{"compound": "Ba2La2CuAgO8", "space_group": "Amm2", "method": "PBEsol+DMFT", "theoretical band gap [eV]": 0.41}
{"compound": "Sc4P3S", "space_group": "Cmmm, orthorhombic", "method": "TM", "theoretical band gap [eV]": 0.00}
{"compound": "MgGeIn2O5", "space_group": "P3m1, trigonal", "system": "constrained to the CdGeIn2O5 lattice", "method": "HSE06 hybrid DFT", "theoretical band gap [eV]": 1.80}
{"compound": "Cu2Pt3", "space_group": "R-3m, rhombohedral", "system": "P = 5 GPa", "method": "HSE06 hybrid DFT", "theoretical band gap [eV]": 0.00}
{"compound": "MoLa6O12", "space_group": "R-3, rhombohedral", "method": "GW (G₀W₀@HSE06)", "theoretical band gap [eV]": 4.52}
{"compound": "W2Ta5", "space_group": "I4/mmm, tetragonal", "method": "r2SCAN meta-GGA", "theoretical band gap [eV]": 0.00}
{"compound": "Zr4Si4Te2SeS", "space_group": "Aem2, orthorhombic", "method": "TASK", "theoretical band gap [eV]": 0.00}
{"compound": "PdPt2Ta", "space_group": "Pmmn, orthorhombic", "system": "+0.8% (001) biaxial strain", "method": "r2SCAN meta-GGA", "theoretical band gap [eV]": 0.00}
{"compound": "ReWMoNbSe8", "space_group": "Pmm2, orthorhombic", "system": "-0.75% (010) biaxial strain", "method": "DFT-LDA", "theoretical band gap [eV]": 0.00}
{"compound": "Ca3Hg2As4", "space_group": "C2/m", "method": "r2SCAN+SOC", "theoretical band gap [eV]": 0.00}
{"compound": "Sn5SSe5Te4", "space_group": "P3m1, trigonal", "system": "-2% (0001) biaxial strain", "method": "HSE06+D3(BJ)", "theoretical band gap [eV]": 0.00}
{"compound": "Zn2Si2P3Bi", "space_group": "C2, monoclinic", "method": "HSE06 hybrid DFT", "theoretical band gap [eV]": 1.36}
{"compound": "Na2ZnBr4", "space_group": "Cmmm", "system": "+2% biaxial strain in the (001) plane, other dimensions held", "method": "r2SCAN meta-GGA", "theoretical band gap [eV]": 3.80}
{"compound": "PrRbS2", "space_group": "R-3m, rhombohedral", "system": "+1.5% biaxial strain parallel to (0001), zero out-of-plane strain", "method": "DFT-LDA", "theoretical band gap [eV]": 0.00}
{"compound": "Ru3NbTa2", "space_group": "P4/mmm, tetragonal", "method": "DFT (PBEsol)", "theoretical band gap [eV]": 0.00}
{"compound": "ZnCd3SeTe3", "space_group": "P3m1, trigonal", "method": "HSE06 hybrid DFT", "theoretical band gap [eV]": 1.27}
{"compound": "AlLaTeSe", "space_group": "Pm, monoclinic", "system": "-1.5% axial strain in the [010] direction", "method": "HSE06 hybrid DFT", "theoretical band gap [eV]": 0.65}
{"compound": "molybdenum(IV) selenide (MoSe2)", "space_group": "P-6m2, hexagonal", "system": "P = 0.5 GPa", "method": "DD-RSH-CAM", "theoretical band gap [eV]": 1.80, "measured": "MoSe2 (P-6m2): optical gap 1.54 eV (film, 1 layer, room-temperature photoluminescence)"}
{"compound": "GaIn3Se4", "space_group": "R3m, rhombohedral", "system": "+2% biaxial strain parallel to (0001), zero out-of-plane strain", "method": "DFT-LDA", "remark": "doubtful: the gap is so narrow that the bands may be crossed or inverted", "theoretical band gap [eV]": 0.14}
{"compound": "germanium(IV) sulfide (GeS2)", "space_group": "P42/nmc, tetragonal", "method": "r2SCAN+D3(BJ)", "theoretical band gap [eV]": 1.55, "measured": "GeS2 (amorphous): optical gap 3.15 eV"}
{"compound": "Ag2Sr2PSb", "space_group": "P-6m2, hexagonal", "system": "P = 1.5 GPa", "method": "HSE12", "theoretical band gap [eV]": 0.56}
{"compound": "Ba3Ta2CrO9", "space_group": "P-3m1", "system": "+1% uniaxial strain along [0001]", "method": "HSE06 hybrid DFT", "theoretical band gap [eV]": 0.00}
{"compound": "PtPdSi2", "space_group": "P4/mmm", "method": "r2SCAN meta-GGA", "theoretical band gap [eV]": 0.00}
{"compound": "MnAlSb2O8", "space_group": "Cmmm, orthorhombic", "method": "DFT (PBEsol)", "theoretical band gap [eV]": 0.00}